Computed values

Au4PdY (F-43m); DFT-PBEsol; density of states N(E) averaged over approximately E_F ± 0.2 eV: 0.528 states/eV per atom; Hill shear modulus: 47.95 GPa; modulus of elasticity (Hill average): 129.8 GPa; single-crystal elastic constant C11: 200.5 GPa; single-crystal elastic constant C12: 122.0 GPa; single-crystal elastic constant C44: 54.81 GPa
BeTe2Zn (R3m), (0001) biaxial strain, ε = +4.5%; DFT (LDA); strain energy: 35.04 meV/atom; average of the two in-plane principal stresses (tension taken as positive): 4.851 GPa
BeLi2SnTe4 (I-4); DFT-PBEsol; compression modulus: 30 GPa
B2W (Pmmn); TM; volume per atom: 9.4 A^3/atom [expt.: B2W (P6/mmm): volume 8.03 Å³/atom (diffraction)]
Ag2CsH5K2 (C2/m); hybrid DFT (HSE06); volume per atom: 19.8 A^3/atom
ZrVW2N2 (Amm2); MACE-MPA-0 (machine-learned potential); volume per atom: 12.9 A^3/atom
InSZr2 (R3m); r2SCAN+rVV10; formation energy: -1.09 eV per atom
In3GaAlP5 (Imm2); optB88-vdW; electron band mass: 0.09 m0